Q: What does r²SCAN+rVV10 give for Ta$_2$Cu$_2$Se$_5$ [P2, no. 3]?
A: The atomic volume is 21.4 Å³/atom.

Q: What does r²SCAN give for PdCoSr [P2$_1$/m, no. 11]?
A: The atomic volume is 21.6 Å³/atom.

Task: estimate the r²SCAN result for K$_3$MnGa$_2$O$_{10}$H$_4$ [C2, no. 5].
Answer: atomic volume 13.9 Å³/atom

Q: What does rev-vdW-DF2 give for SbTeCl [F-43m, no. 216]?
A: The atomic volume is 32.8 Å³/atom.

Task: estimate the r²SCAN result for Ga$_3$Ge$_2$ [P222$_1$, no. 17].
Answer: atomic volume 21.4 Å³/atom

As measured, ZnO (P63mc) has a volume of 11.90 Å³/atom (293 K, diffraction).
Task: estimate the r²SCAN result for zinc oxide [P4$_2$/mcm, no. 132].
Answer: atomic volume 13.7 Å³/atom

Q: What does r²SCAN+rVV10 give for As$_2$TeS$_2$ [P-1, no. 2]?
A: The atomic volume is 28.5 Å³/atom.

Task: estimate the r²SCAN result for Sc3PdH4 [P4/mmm].
Answer: atomic volume 11.2 Å³/atom

Q: What does r²SCAN give for Hf2Fe3Co [R-3m]?
A: The atomic volume is 14.3 Å³/atom.

Q: What does r²SCAN+rVV10 give for BiCuC$_2$O$_6$ [P6$_3$/mmc, no. 194]?
A: The atomic volume is 14.3 Å³/atom.

Task: estimate the r²SCAN+rVV10 result for VMn$_2$Te$_5$ [C2/m, no. 12].
Answer: atomic volume 26.0 Å³/atom

Task: estimate the r²SCAN+U result for Re$_4$Cu$_3$O$_{12}$ [Im-3, no. 204].
Answer: atomic volume 10.8 Å³/atom